DFT results

| compound | symmetry | case | functional | computed electronic band gap [eV] | measured |
|---|---|---|---|---|---|
| CO2-III | - | at 6 GPa | RS-DDH | 10.94 | - |
| KNbO3 | P4mm, tetragonal | +3.6% shear strain between [110] and [001] | GW (G₀W₀@r²SCAN) | 3.49 | - |
| Zr5Mo2 | I4/mmm, tetragonal | - | HSE03 | 0.00 | - |
| Hf4GaGeC2 | P-6m2, hexagonal | - | LAK | 0.00 | - |
| MgZn4Se2Te3 | R3m | - | rMS-RPBEl | 0.91 | - |
| WRe2S4Se2 | P-6m2, hexagonal | - | HSEsol | 0.00 | - |
| CSi5 | R32, rhombohedral | - | WC | 0.22 | - |
| TiNiPb | F-43m, cubic | on the lattice of TiPtPb | LDA (VWN) | 0.31 | - |
| SrPd2AsP3 | Imm2, orthorhombic | - | GGA-PBEsol | 0.00 | - |
| CsRb2PO4 | I-42m, tetragonal | - | HSEsol | 5.14 | - |
| ScRhAuSn | I-4m2, tetragonal | - | WC | 0.00 | - |
| Pb2Sn4Zn2SeS7 | P1, triclinic | - | r²SCAN+rVV10 | 1.24 | - |
| NaYO2 | I41/amd, tetragonal | - | QSGW | 7.74 | - |
| C6H10O6 | C2, monoclinic | at 6 GPa | HSE06+D3 | 5.72 | - |
| rutile VO2 | - | spins parallel | LDA | 0.00 | VO2 (monoclinic, P21/c): band gap 0.7 eV (low-temperature semiconducting phase) |
| wolframite-type MgWO4 | P2/c | - | RS-DDH | 5.49 | optical gap 4.17 eV (at an unstated temperature, by ultraviolet–visible spectroscopy, on a sample made by solid-state reaction) |
| K2Ti4O9 | C2/m, monoclinic | - | r²SCAN | 3.57 | band gap 3.54 eV (optical absorption edge) |
| C6H3F3 | C2/c, monoclinic | at 6 GPa | HSE12 | 5.52 | - |
| C10H16N4O4 | P21/c, monoclinic | at 3 GPa | GW (G₀W₀@PBEsol) | 5.77 | - |
| RbSrSb | P63/mmc | - | GGA-PBEsol | 0.47 | - |
| MgHg3S4 | R3m, rhombohedral | +4.5% biaxial strain in the (11-20) plane | PBE0-1/3 | 1.83 | - |
| A15 V3Au | - | +0.5% uniaxial strain along [001] | r²SCAN | 0.00 | unstrained V3Au (A15, Pm-3n): band gap 0 eV (a metal, no gap) |
| N2O | Pnma, orthorhombic | +2.25% shear strain between [001] and [100] | HSE06+D3 | 7.61 | - |
| LuCoGa5 | P4/mmm | - | WC | 0.00 | band gap 0 eV (a metal, no gap) |
| chalcopyrite AgInS2 | - | +2.25% biaxial strain in the (001) plane, other dimensions held | PBE0-1/3 | 2.75 | unstrained AgInS2 (chalcopyrite, I-42d): band gap 1.87 eV (300 K) |
| Ta2Mo5 | I4/mmm, tetragonal | - | HSE | 0.00 | - |
| MnAu4Mg3 | I4/mmm | +0.75% biaxial strain in the (001) plane | GGA-PBEsol | 0.00 | - |
| YNi2Mg3 | P6/mmm, hexagonal | - | LDA | 0.00 | - |
| Ni2InBi3 | Amm2, orthorhombic | - | r²SCAN | 0.00 | - |
| VTaNbN3 | P3m1, trigonal | - | revTPSS | 0.00 | - |
| MgHfPtZn | P42/mmc, tetragonal | - | mBEEF | 0.00 | - |
| KNbI5Cl | P1 | - | evGW0@r²SCAN | 1.91 | - |